Computed values

At the rSCAN level, B$_3$AlPSb$_3$ (R3m) (remark: doubtful: it includes the strain energy of another functional's geometry) shows an energy of formation of 0.3 eV per atom.

At the MACE-MPA-0 (machine-learned potential) level, ZrIrPtNi (Pmmm) shows an energy of formation of -0.7 eV per atom.

At the r2SCAN+rVV10 level, CaBiO$_2$Cl (Cmcm) (remark: doubtful: it includes the strain energy of another functional's geometry) shows an energy of formation of -2.3 eV per atom.

According to r2SCAN meta-GGA, SrAs$_2$ (P2$_1$/m) has an energy of formation of -0.9 eV per atom.

According to PET-OMAD-S (machine-learned potential), Zr$_3$Pt$_4$P$_4$ (I-42m) has an energy of formation of -0.9 eV per atom.

According to HSE06 hybrid DFT, LaGa3Al2 (P-3m1) (remark: doubtful: it includes the strain energy of another functional's geometry) has an energy of formation of -0.4 eV per atom.

According to r2SCAN meta-GGA, Cd$_5$S$_2$Se$_2$Te (R3m) has an energy of formation of -0.6 eV per atom.

According to r2SCAN meta-GGA, ScBi$_2$O$_4$Br (P4/mmm) has an energy of formation of -2.1 eV per atom.

According to mBEEF, Hf$_3$Au$_2$ (I4/mmm) has an energy of formation of -0.5 eV per atom.

According to DFT (PBEsol), MgCdSn$_2$As$_4$ (I-4) has an energy of formation of -0.2 eV per atom.

According to HSE06 hybrid DFT, AlCs2Cl5 (#107) (remark: doubtful: it includes the strain energy of another functional's geometry) has an energy of formation of -2.0 eV per atom.

At the r2SCAN meta-GGA level, Sn2Pt2S6TeSe (Cm) (remark: doubtful: it includes the strain energy of another functional's geometry) shows an energy of formation of -0.5 eV per atom.

At the DFT (PBEsol) level, BaIr$_2$Sn$_2$ (I4/mmm) shows an energy of formation of -0.4 eV per atom.

At the r2SCAN meta-GGA level, In$_5$P$_2$AsBi$_2$ (R3m) shows an energy of formation of -0.2 eV per atom.

According to HSE06 hybrid DFT, Ga$_2$AlPSb$_2$ (P3m1) has an energy of formation of -0.3 eV per atom.

According to r2SCAN meta-GGA, TaSn$_3$S$_4$Se$_4$ (P3m1) (remark: doubtful: it includes the strain energy of another functional's geometry) has an energy of formation of -0.6 eV per atom.

According to DFT (PBEsol), TaAs$_2$ (P6$_2$22) has an energy of formation of -0.2 eV per atom.

Measurements on PdIn (Pm-3m) find a formation enthalpy of -122.8 kJ/mol (powder, 320 K, liquid-tin solution calorimetry). At the TM level, PdIn (P6$_3$/mmc) shows an energy of formation of -0.4 eV per atom.

According to r2SCAN meta-GGA, Y4ScAl5 (P4/mmm) has an energy of formation of -0.5 eV per atom.

In the lab, SrSi2 (I41/amd) shows a formation enthalpy of -120.9 kJ/mol (298 K, Knudsen effusion mass spectrometry and weight loss). At the SOGGA level, SrSi$_2$ (P6$_3$mc) shows an energy of formation of -0.4 eV per atom.

At the HSE06 hybrid DFT level, AsPO$_4$ (Cmcm) shows an energy of formation of -1.7 eV per atom.

According to vdW-DF3-opt2, TiZrTa$_2$N$_4$ (Pmm2) (remark: doubtful: it includes the strain energy of another functional's geometry) has an energy of formation of -1.6 eV per atom.

At the PET-OMat-S (machine-learned potential) level, MgCd$_2$Zn$_2$Te$_5$ (Imm2) shows an energy of formation of -0.5 eV per atom.

According to OFR2, YRuSi (P4/nmm) has an energy of formation of -0.8 eV per atom.

At the HSE06 hybrid DFT level, InGa$_3$Sb$_2$As$_2$ (R3m) shows an energy of formation of -0.3 eV per atom.

At the r2SCAN+rVV10 level, AgBS$_2$ (C2/c) (remark: doubtful: it relaxed to a cell whose proportions differ from the given one's by over 8%) shows an energy of formation of -0.4 eV per atom.

According to PET-OMat-S (machine-learned potential), ZrVSn (I4/mmm) has an energy of formation of -0.3 eV per atom.

At the optB88-vdW level, La$_3$Zn$_2$Sn (P4/mmm) (remark: doubtful: it includes the strain energy of another functional's geometry) shows an energy of formation of -0.5 eV per atom.

At the TPSS level, MgBePb$_2$P$_2$As$_2$ (P1) shows an energy of formation of -0.1 eV per atom.

At the RPA@r2SCAN level, W4Si3C (Fmm2) shows an energy of formation of 0.2 eV per atom.

At the HSE06 hybrid DFT level, Si2Te5 (C2/m) (remark: doubtful: it includes the strain energy of another functional's geometry) shows an energy of formation of 0.1 eV per atom.

According to r2SCAN meta-GGA, GeSi13 (R3m) has an energy of formation of 0.0 eV per atom.